First-principles data

## TiGeO₄ (space group Cmmm), (010) surface plane, 16.1 Å thick
PBEsol results
ionization potential (IP): 7.63 eV

## α-quartz silica, (0001) surface plane, 7.3 Å thick
PBEsol results
ionization potential (IP): 8.47 eV
measured: SiO2 (amorphous): ionisation energy = 9.4 eV

## Sb₃GaS₄Te₂, isolated sheet
LDA results
remark: doubtful
ionization potential (IP): 5.20 eV

## zincblende aluminum nitride, (110) surface plane, 6.2 Å thick
PBEsol results
ionization potential (IP): 5.81 eV
measured: AlN (P63mc): ionisation energy = 9.5 eV (air-exposed epitaxial film, unchanged after sputter and anneal, synchrotron ARUPS)

## calcium magnesium antimonide (CaMg₂Sb₂) (space group P3̄m1), (0001) surface plane, 7.5 Å thick
r2SCAN results
ionization potential (IP): 4.11 eV

## Sn2GeSe6 (space group P-31m), sheet, 2 layers
PBE+D3(BJ) results
ionization potential (IP): 5.79 eV

## rhombohedral BiAlO3 (space group R3c), (11-20) surface, 5.4 Å film
HSE06@PBE results
ionization potential (IP): 6.13 eV

## tungsten molybdenum sulfide (W₂MoS₆), Mo_W[0] defect (site 1 of 2) in a sheet, 27-site supercell
PBE results
ionization potential (IP): 5.68 eV

## cubic aluminum antimonide, (110) surface plane, 10.9 Å thick
PBEsol results
ionization potential (IP): 4.88 eV
measured: ionisation energy = 5.22 eV ((110) face)

## Si₂CN₄ (space group Aea2), (100) surface plane, 11.1 Å thick
PBE0@PBE results
ionization potential (IP): 7.83 eV

## BiSbTe₃, Va_Te[0] defect (next to 1 Bi and 2 Sb) in a sheet, 20-site supercell
HSE06 results
remark: doubtful
ionization potential (IP): 4.84 eV

## AgGaNBr (space group R3m), (112̄0) surface plane, 10.0 Å thick
PBEsol results
ionization potential (IP): 6.25 eV

## ScBiSSeTe, Se_S[0] defect (next to 2 Bi and 4 Sc) in a sheet, 20-site supercell
LDA results
remark: doubtful
ionization potential (IP): 5.69 eV

## Cd2ZnTe3 (space group I-4m2), (100) surface, 4.5 Å film
revPBE+D3(BJ) results
ionization potential (IP): 5.19 eV

## Mg2Zn3S3Se2 (space group R3m), (11-20) surface, 7.9 Å film
PBEsol results
ionization potential (IP): 6.12 eV

## SnPtS4, sheet
HSE06 results
ionization potential (IP): 6.81 eV

## BN (boron nitride) (space group P6̄m2), isolated sheet, 4 layers thick
rVV10 results
remark: doubtful
ionization potential (IP): 5.91 eV

## gallium aluminum oxide (GaAlO₃) (space group R3̄), (101̄1) surface plane, 16.1 Å thick
HSE06@PBE results
ionization potential (IP): 8.41 eV

## ordered BiSbS₁.₅Te₁.₅ (space group Cm), isolated sheet, 1L nanosheet
HSE06@PBE results
ionization potential (IP): 5.65 eV

## Ge2SiN4 (space group P21/m), (010) surface, 7.6 Å film
PBE results
ionization potential (IP): 5.87 eV

## ZnCdTe2 (space group I-42d), (110) surface, 4.5 Å film
PBEsol results
ionization potential (IP): 5.40 eV

## InAs (indium arsenide), (110) surface slab, with a thickness of about 13 Å
PBEsol results
ionization potential (IP): 4.85 eV

## Mo₃SSe₃Te₂, isolated sheet
revPBE results
remark: doubtful
ionization potential (IP): 5.08 eV

## rutile germanium dioxide (space group P4₂/mnm), (001) surface plane, 5.8 Å thick
HSE06@PBE results
ionization potential (IP): 9.52 eV

## MgZn2O3 (space group Imm2), (010) surface, 14.7 Å film
PBE results
ionization potential (IP): 6.12 eV

## ordered ZnSe₀.₈Te₀.₂ (space group I4̄m2), (100) surface plane, 8.3 Å thick
PBE results
ionization potential (IP): 5.38 eV

## zinc-blende AlAs (space group F-43m), (110) surface, 10.1 Å film
HSEsol results
ionization potential (IP): 5.84 eV
measured: AlAs (F-43m): ionisation energy = 6 eV

## α-tin selenide (space group Pnma), isolated sheet, 2 layers thick
HSE06@PBE results
ionization potential (IP): 4.67 eV
measured: SnSe (orthorhombic (GeS-type, Pnma)): ionisation energy = 4.92 eV ((100) face, XPS secondary cut-off)

## Sn₂Ge₂C (space group Cm), (010) surface plane, 5.9 Å thick
r2SCAN results
ionization potential (IP): 4.51 eV

## InGaAl2N4 (space group I-4), (100) surface, 6.8 Å film
r²SCAN+D3(BJ)-ATM results
ionization potential (IP): 5.06 eV

## Ga₂Al₂P₃Cl₃, (100) surface slab, ca. 10 Å thick, in the ordered crystal's own setting, outermost P sites occupied by Sb
PBE results
ionization potential (IP): 5.05 eV

## B2 KCl (space group Pm-3m), (110) surface, 10.6 Å film
r2SCAN results
ionization potential (IP): 5.85 eV
measured: KCl (Fm-3m): ionisation energy = 8.72 eV (photoelectric threshold)